First-principles data

monoclinic Sn3O4 (P2_1/c), +1.5% uniaxial strain along [001], other dimensions held by HSE06 → calculated band gap 2.49 eV; vs lab value: Sn3O4 (P21/c): band gap 2.61 eV (nanostructure, diffuse reflectance)
monoclinic Ni7PdAl4 (Pm) by LDA → calculated band gap 0.00 eV
PtCoO2 delafossite, +3.38% shear strain between [1-100] and [0001] by HSE06 → calculated band gap 0.00 eV; vs lab value: unstrained PtCoO2 (delafossite 3R, R-3m): band gap 0 eV (metallic, no gap)
B19 VPt (Pmma) by PBEsol+DMFT → calculated band gap 0.00 eV
Pb2SeBr2 (R-3m), -3.6% uniaxial strain along [1-100] by rev-vdW-DF2 → calculated band gap 1.37 eV
Ga2STe2 (Imm2), +0.75% biaxial strain in the (100) plane by optB88-vdW → calculated band gap 1.44 eV
monoclinic Ba2YBiO2Te3 (Cm), on the lattice of Ba2ScBiO2Te3 by PBEsol → calculated band gap 1.76 eV
tetragonal B4P3As (I-42m) by HSE06 → calculated band gap 1.90 eV
hexagonal Pb3Si3N8 (P-6), +1.6% biaxial strain in the (0001) plane by HSE06 → calculated band gap 1.11 eV
monoclinic PbSnO3 (C2/m), -1.5% biaxial strain in the (001) plane by r²SCAN+rVV10 → calculated band gap 2.35 eV; vs lab value: unstrained PbSnO3 (Fd-3m): band gap 2.8 eV (powder, UV-vis diffuse reflectance)
trigonal In4N2AsSb (P3m1) by PBEsol → calculated band gap 0.00 eV
B8 BaO, at 4 GPa by HSE06 → calculated band gap 3.83 eV; vs lab value: BaO (Fm-3m) at ambient pressure: band gap 4.2 eV (single crystal)
orthorhombic BaTiO3 (Amm2) by GW (G0W0@PBE) → calculated band gap 3.88 eV; vs lab value: BaTiO3 (perovskite, P4mm): band gap 3.3 eV (approximate)
triclinic C16H4F6P2Se2 (P-1) by HSE06+D3 → calculated band gap 2.14 eV
InAl4P4Sb (R3m), +1% biaxial strain in the (0001) plane by HSE06 → calculated band gap 1.02 eV
orthorhombic Sb2O2Se (Immm), at 0.5 GPa by HSE06 (remark: doubtful) → calculated band gap 0.21 eV